Simulation summary

We ran r2SCAN+rVV10 on Y2PtTe2 in Pnma and found that its volume is 27.4 Å³ per atom.

We ran r2SCAN+rVV10 on cadmium(II) telluride (CdTe) in Pa-3, No. 205 and found that its volume is 31.4 Å³ per atom. Experimentally, CdTe (F-43m) has a volume of 34.01 Å³/atom (diffraction).

We ran DFT (r2SCAN) on CoLuP in Pnma, No. 62 and found that its volume is 14.9 Å³ per atom.

When Ni6PtSi in Fm-3m is calculated with DFT (r2SCAN), the volume is 11.2 Å³ per atom.

We ran DFT (r2SCAN) on BiPd12Y3 in P4/mmm, No. 123 and found that its volume is 17.2 Å³ per atom.

We ran DFT (r2SCAN) on GaGd in Cmcm, No. 63 and found that its volume is 24.4 Å³ per atom.

When Mg26GeSe27 in F-43m, No. 216 is calculated with HSEsol, the volume is 26.1 Å³ per atom.

We ran DFT (r2SCAN) on W2RbO6 in Fd-3m, No. 227 and found that its volume is 15.2 Å³ per atom.

We ran HSE06+D3 on AlGeSe3 in R-3, No. 148 and found that its volume is 21.9 Å³ per atom.

When neodymium sesquioxide (Nd2O3) in P-3m1, No. 164 is calculated with hybrid DFT (HSE06), the volume is 15.4 Å³ per atom. In the lab, Nd2O3 (P321) shows a volume of 15.35 Å³/atom (diffraction).

We ran DFT (r2SCAN) on BaGeSi3O9 in P-6c2 and found that its volume is 12.9 Å³ per atom.

We ran DFT (r2SCAN) on MoTa15ThBa7O48 in P3, No. 143 and found that its volume is 15.3 Å³ per atom.

When Mg5SeS4 in R3m, No. 160 is calculated with DFT (r2SCAN), the volume is 18.2 Å³ per atom.

When Zr2Te in P4/nmm, No. 129 is calculated with DFT (r2SCAN), the volume is 25.4 Å³ per atom.

We ran hybrid DFT (HSE06) on TlGaTe2 in C2 and found that its volume is 35.0 Å³ per atom. Experimentally, TlGaTe2 (I4/mcm) has a volume of 30.48 Å³/atom (diffraction).

When indium metal (In) in Cmce, No. 64 is calculated with r2SCAN+rVV10, the volume is 28.2 Å³ per atom. When In (I4/mmm) is measured, the volume is 26.02 Å³/atom (diffraction).

We ran DFT (r2SCAN) on KRh3O6 in P63/m and found that its volume is 15.4 Å³ per atom.

When Hf8N in P2/m, No. 10 is calculated with DFT (r2SCAN), the volume is 20.2 Å³ per atom.

When CaCs3H5 in Immm, No. 71 is calculated with r2SCAN+rVV10, the volume is 24.7 Å³ per atom.

We ran r2SCAN+U on NbNiBa2O6 in R3m, No. 160 and found that its volume is 13.3 Å³ per atom.

We ran DFT (r2SCAN) on TlAcW2O8 in I-4 and found that its volume is 16.3 Å³ per atom.

We ran DFT (r2SCAN) on IrBaGe3 in Cmcm, No. 63 and found that its volume is 21.8 Å³ per atom.

When Ca2Zr3O8 in R-3m is calculated with DFT (r2SCAN), the volume is 14.4 Å³ per atom.

When Au12Pt46V5 in C2/m, No. 12 is calculated with DFT (LDA), the volume is 14.9 Å³ per atom.

When BaPt4Si2 in P4/mmm is calculated with DFT (r2SCAN), the volume is 19.9 Å³ per atom.

We ran r2SCAN+rVV10 on niobium(IV) sulfide (NbS2) in P-62c, No. 190 and found that its volume is 20.5 Å³ per atom.

We ran r2SCAN+rVV10 on AlCd in P4/nmm, No. 129 and found that its volume is 18.6 Å³ per atom.

When HgAu in Pm-3m, No. 221 is calculated with DFT (r2SCAN), the volume is 19.6 Å³ per atom.

We ran r2SCAN0 on CdCa16Ba7Br48 in P31m, No. 157 and found that its volume is 36.7 Å³ per atom.

When Hf8Sc7Pb6N12 in P-31m, No. 162 is calculated with DFT (r2SCAN), the volume is 15.9 Å³ per atom.

We ran DFT (r2SCAN) on Al9Ir3Sc2 in Cmcm, No. 63 and found that its volume is 15.9 Å³ per atom.

We ran DFT (r2SCAN) on Sc3Ti2B4N3 in P63mc and found that its volume is 9.9 Å³ per atom.